DFT results

ordered Cd0.25Zn0.75S (Amm2), ε_biax = +1.6% in the (001) plane; r2SCAN meta-GGA; volume 21.2 Å^3/atom
AgAl3As2Te2 (P-4m2), (100)-plane biaxial strain: +1.6%, cell clamped out of plane; r²SCAN+D3(BJ); computed minimum direct band gap 1.209 eV
Ti4Mo3Rh (Pmmm); HSE06 hybrid DFT; average DOS within approximately ±0.2 eV of the Fermi level 0.979 states/eV per atom
Cu2GeS3 (Imm2); PET-OMAD-S (machine-learned potential); K_0 83 GPa
Sn2PtS4Se2 (C2/m), -1% biaxial strain in the (100) plane; GW (G0W0 from HSE06); computed minimum direct band gap 2.232 eV
CaMg2CdO4 (Cmmm), +3% biaxial strain in the (001) plane; DD-RSH-CAM; computed minimum direct band gap 5.577 eV
HfCu3S4 (P-43m); r2SCAN meta-GGA (remark: doubtful: the average over energy may be far from the value at the Fermi level itself, and can even change the other way); average DOS within approximately ±0.2 eV of the Fermi level 1.012 states/eV per atom
YSc2In3Te6 (C2/m); SevenNet-0 (machine-learned potential); volume 32.7 Å^3/atom
LaAuO2 (R-3m); N12; computed band gap E_g 2.80 eV
Sr4Zn2SbAsBi2 (Cm); r²SCAN+D3(BJ)-ATM; formation energy -0.96 eV/atom
Sn5Se4Te (I4/mmm); r²SCAN+SOC (remark: doubtful: it includes the strain energy of another functional's geometry); formation energy -0.35 eV/atom
RbCO3 (R-3c), -3.6% biaxial strain in the (11-20) plane; r2SCAN meta-GGA (remark: doubtful: the result may have an error that comes from the set-up or the analysis; without LO-TO splitting); maximum zone-center phonon frequency (no LO-TO splitting) 1446 cm-1
Tl2SnTe (I-42d); GAM; volume 45.4 Å^3/atom
ordered GeSe1.5S0.5 (Fmm2); DFT (PBEsol); computed band gap E_g 0.00 eV
TiNiCuAl (F-43m), under 12 GPa; r2SCAN meta-GGA; min. optical phonon freq. at Γ (imag. as negative) 157.6 cm-1
perovskite LaLuO3, ε_biax = -1% in the (001) plane; PET-MAD-S 1.6 (machine-learned potential); E_strained − E_unstrained 2.135 meV per atom; avg. in-plane stress (+ = tension) -2.402 GPa
MnFe2Pd3 (P4/mmm); DFT (PBEsol) (remark: not the ground state); min. optical phonon freq. at Γ (imag. as negative) 84.57 cm-1
WMnMoAl (F-43m), cell parameters taken from WMnFeAl; HSE06 hybrid DFT; min. optical phonon freq. at Γ (imag. as negative) 245.6 cm-1
SrZnO2 (Pnma), under 8 GPa; PET-OMat-S (machine-learned potential); volume 13.0 Å^3/atom; vs measured: SrZnO2 (Pnma) at ambient pressure: volume 13.90 Å³/atom (diffraction)
V4C3 (C2/m); r2SCAN meta-GGA; formation energy -0.59 eV/atom
Cs2KCo3Se6 (C2/m), -1.2% biaxial strain in the (100) plane; r2SCAN meta-GGA; computed band gap E_g 0.98 eV
CuHg2AlSe4 (I-4); ωB97X; volume 25.6 Å^3/atom
MgZn3S4 (P-4m2); PET-OMAD-S (machine-learned potential); volume 20.0 Å^3/atom
MgPbSn4Se6 (P2/m); vdW-DF2; formation energy -0.62 eV/atom